Calculations on Ba₂SrTi₃O₉ in Cmmm ((001) in-plane biaxial strain of -0.5%) with DFT (PBEsol) yield a unit-cell parameter a of 5.554 Å, a b-axis length of 16.64 Å, a unit-cell edge length c of 3.957 Å, a density of 5.903 g cm⁻³, an average nearest-neighbor distance ⟨d_NN⟩ of 2.121 Å and a shortest Sr–neighbor distance in the first coordination shell of 2.716 Å.

With DFT (PBE), we obtain for FeCoB₂ in Amm2 a unit-cell parameter a of 3.002 Å, a b-axis length of 2.869 Å, a unit-cell edge length c of 7.311 Å, a density of 7.194 g cm⁻³, an average nearest-neighbor distance ⟨d_NN⟩ of 1.967 Å and a shortest B–neighbor distance in the first coordination shell of 1.836 Å.

With DFT (PBEsol), we obtain for MgZnO2 in P3m1 (+3% biaxial strain in the (11-20) plane) a unit-cell parameter a of 3.318 Å, a unit-cell edge length c of 5.284 Å, a density of 4.133 g cm⁻³, an average nearest-neighbor distance ⟨d_NN⟩ of 1.990 Å, a shortest O–neighbor distance in the first coordination shell of 1.979 Å and a distance from oxygen to the furthest atom in its first coordination sphere of 2.015 Å.

Calculations on shandite-type Rh₃Pb₂Se₂ (external pressure of 2 GPa) with DFT (PBEsol) yield a unit-cell parameter a of 5.686 Å, a unit-cell edge length c of 14.30 Å, a density of 10.96 g cm⁻³, an average nearest-neighbor distance ⟨d_NN⟩ of 2.541 Å, a shortest Rh–neighbor distance in the first coordination shell of 2.410 Å and a distance from rhodium to the furthest atom in its first coordination sphere of 2.410 Å. Measurements on Rh3Pb2Se2 (R-3m) at ambient pressure find a = 5.724 Å (X-ray diffraction) and a density of 10.63 g/cm³ (experimental density).

With DFT (PBEsol), we obtain for Hf₃Nb₂CN₄ in R3̄m a unit-cell parameter a of 3.158 Å, a unit-cell edge length c of 38.77 Å, a density of 11.74 g cm⁻³, an average nearest-neighbor distance ⟨d_NN⟩ of 2.221 Å, a shortest N–neighbor distance in the first coordination shell of 2.228 Å and a distance from nitrogen to the furthest atom in its first coordination sphere of 2.269 Å.

Calculations on Na₂CuMnF₆ in P4mm with PBE+U yield a unit-cell parameter a of 4.142 Å and a unit-cell edge length c of 8.181 Å.

With DFT (PBE), we obtain for AgCu₂Al in R3̄m (external pressure of 16 GPa) a unit-cell parameter a of 4.153 Å, a unit-cell edge length c of 20.41 Å, a density of 8.561 g cm⁻³, an average nearest-neighbor distance ⟨d_NN⟩ of 2.473 Å, a shortest Al–neighbor distance in the first coordination shell of 2.514 Å and a distance from aluminum to the furthest atom in its first coordination sphere of 2.839 Å.

With PBE+D3(BJ), we obtain for WSeTe in P6̄m2 a unit-cell parameter a of 3.385 Å, a unit-cell edge length c of 13.28 Å, a density of 9.839 g cm⁻³, an average nearest-neighbor distance ⟨d_NN⟩ of 2.631 Å, a shortest Se–neighbor distance in the first coordination shell of 2.555 Å and a distance from selenium to the furthest atom in its first coordination sphere of 2.555 Å.

Calculations on Pb2ZrTiO6 in Amm2 with DFT (PBE) yield a unit-cell parameter a of 4.026 Å, a b-axis length of 8.028 Å, a unit-cell edge length c of 8.880 Å, a density of 7.515 g cm⁻³, an average nearest-neighbor distance ⟨d_NN⟩ of 2.039 Å and a shortest Pb–neighbor distance in the first coordination shell of 2.450 Å.

With PBE+D3(BJ), we obtain for TaWAs₂Cl₂ in P6̄m2 (external pressure of 8 GPa) a unit-cell parameter a of 2.957 Å, a unit-cell edge length c of 13.18 Å, a density of 9.741 g cm⁻³, an average nearest-neighbor distance ⟨d_NN⟩ of 2.594 Å, a shortest W–neighbor distance in the first coordination shell of 2.503 Å and a distance from tungsten to the furthest atom in its first coordination sphere of 2.503 Å.

Calculations on ScYAl₂O₆ in R32 (external pressure of 3 GPa) with DFT (PBEsol) yield a unit-cell parameter a of 5.170 Å, a unit-cell edge length c of 12.45 Å, a density of 4.905 g cm⁻³, an average nearest-neighbor distance ⟨d_NN⟩ of 1.922 Å, a shortest Al–neighbor distance in the first coordination shell of 1.858 Å and a distance from aluminum to the furthest atom in its first coordination sphere of 1.895 Å.

With DFT (PBE), we obtain for double perovskite La2CrFeO6 in R-3 (-2% uniaxial strain along [0001]) (remark: not the ground state) a unit-cell parameter a of 5.639 Å, a unit-cell edge length c of 13.13 Å, a density of 6.636 g cm⁻³, an average nearest-neighbor distance ⟨d_NN⟩ of 2.072 Å, a shortest Fe–neighbor distance in the first coordination shell of 2.025 Å and a distance from iron to the furthest atom in its first coordination sphere of 2.025 Å.